Calculated properties

Within CHGNet 0.3.0 (machine-learned potential), KPdIn (F-43m) (external pressure of 3 GPa) is found to have an atomic volume of 26.3 Å3/atom.

Within PBEsol, zinc-blende gallium nitride (F-43m) (external pressure of 4.5 GPa) is found to have an atomic volume of 11.6 Å3/atom. When GaN (P63mc) at ambient pressure is measured, the volume is 11.52 Å³/atom (diffraction).